Compound; Symmetry; Case; Functional; Theoretical minimum direct band gap [eV]; experiment
monoclinic ScGaO3; #12; (100) facet, 6.3 Å thick; DFT (PBE); 3.528; -
bismuthinite (bismuth(III) sulfide); #62; -; HSE06@PBE; 1.849; Bi2S3 (Pnma): smallest direct gap = 1.7 eV (electrodeposited film)
trigonal Si3Ge2Sn; #156; (11-20) facet, 6.0 Å film with H-terminated surfaces; DFT (PBEsol); 1.337; -
rhombohedral MgCdSTe; #160; (11-20) facet, 6.5 Å thick; DFT (PBEsol); 1.906; -
Li2PdO2; Immm; (010) surface, 7.6 Å film; DFT (PBEsol); 1.184; -
BiSbSe2Te; R3m; sheet, 3 layers; HSE06@PBE; 1.052; bulk BiSbSe2Te (tetradymite solid solution, R-3m): band gap = 0.3 eV (77 K, scanning tunneling spectroscopy)
Mg3ZnO4; C2/m; -; HSE06@PBE; 5.545; -
orthorhombic Al2GaP2As; #44; (010) facet, 5.9 Å thick; HSE06@PBE; 1.461; -
monoclinic LiBiCl4; #12; -; HSE06@PBE; 4.031; -
sodium telluride; -; thin film exposing the (110) face, thickness ≈ 8 Å; DFT (PBE); 2.012; -
hexagonal lead(II) bromide; #186; two-dimensional structure, 3 layers thick; HSE03; 3.272; bulk PbBr2 (Pnma): optical gap = 3.93 eV (8 K, two-photon excitation spectroscopy)
monoclinic Ge2Si3; #12; (001) facet, 10.6 Å film with H-terminated surfaces; hybrid DFT (HSE06); 1.974; -
orthorhombic WMoSe4; #59; two-dimensional structure, 2 layers thick; LDA (VWN); 1.374; bulk WMoSe4 (alloy, P63/mmc): smallest direct gap = 1.56 eV (optical absorption at room temperature)
rhombohedral Al5P3Sb2; #160; -; DFT (PBE); 0.497; -
monoclinic BiSb3Te6; #8; two-dimensional structure, 2 layers thick; HSEsol; 0.659; bulk BiSb3Te6 (alloy, R-3m): band gap = 0.17 eV (FTIR absorption edge)
half-Heusler titanium cobalt antimonide; -; (110) facet, 12.5 Å thick; DFT (r2SCAN); 0.387; -